Computed values

formula, space group, system, method, remark, result, experiment
Ga4Te2SeS, P3m1, -, r2SCAN+D3(BJ)-ATM+SOC, -, energy of formation -0.5 eV per atom, -
montroydite (HgO), Pnma, -, PBE+D3(BJ), -, lattice constant a 6.715 Å; lattice constant b 5.574 Å; lattice constant c 3.620 Å; density 10.62 g/cm³; mean distance to the nearest neighbour 2.066 Å, "a = 6.613, b = 5.521, c = 3.522 Å (diffraction, on the paper's own axes), density = 11.14 g/cm³ (293 K, red form)"
NbBiO5, Cc, -, r2SCAN, -, calculated band gap 1.0 eV, -
Ru2GeSi, P21, +1.5% uniaxial strain along [010], PET-OMat-S (machine-learned potential), -, lowest optical phonon at the zone centre (negative if imaginary) 118.9 cm⁻¹, -
γ-O₈P₂Zn₃, -, under uniaxial strain of +1% in the [010] direction, PET-OMAD-S (machine-learned potential), -, "energy relative to the unstrained cell 0.184 meV/atom; uniaxial stress, positive in tension 0.481 GPa", -
CdMg₄O₆Zn, P2/m, 12 GPa, LDA, -, calculated smallest direct gap 2.857 eV, -
wurtzite AlP, P63mc, -2.4% biaxial strain in the (11-20) plane, LDA, without LO-TO splitting, top optical phonon 454 cm⁻¹, -
Ge₇Ni₇PdSi, Pm, -0.8% biaxial strain parallel to (001), SevenNet-l3i5 (machine-learned potential), -, "energy relative to the unstrained cell 0.697 meV/atom; mean in-plane stress, positive in tension -1.013 GPa", -